defect chalcopyrite mercury gallium telluride [I-4] by r2SCAN+rVV10 => bulk modulus 34 GPa
Ge1 Sc5 Te4 [C2/m] by r2SCAN+rVV10 => bulk modulus 69 GPa
Ti4GeC3 [P63/mmc] by r²SCAN => bulk modulus 201 GPa
Cu3 O2 [R-3m] by r²SCAN => bulk modulus 56 GPa
Au1 In3 Pd4 [P4/mmm] by r2SCAN+rVV10 => bulk modulus 152 GPa
Ag1 Al1 Cd2 Se4 [I-42m] by r²SCAN => bulk modulus 55 GPa
Ir1 Sr3 [Cmcm] by r²SCAN => bulk modulus 22 GPa
zincblende indium antimonide by r²SCAN => bulk modulus 43 GPa [expt.: bulk modulus = 46.5 GPa (zincblende, ultrasonic)]
yttrium hexaboride [Pm-3m] by r²SCAN => bulk modulus 180 GPa [expt.: bulk modulus = 165.9 GPa (cubic CaB6-type, 300 K, synchrotron X-ray diffraction in diamond anvil cell)]
Ba4 Nb2 O9 [P63/m] by r²SCAN => bulk modulus 81 GPa
Fe3 Pd4 [I4/mmm] by r²SCAN => bulk modulus 179 GPa
cubic scandium oxide by r²SCAN => bulk modulus 182 GPa [expt.: bulk modulus = 189 GPa (powder, equation of state)]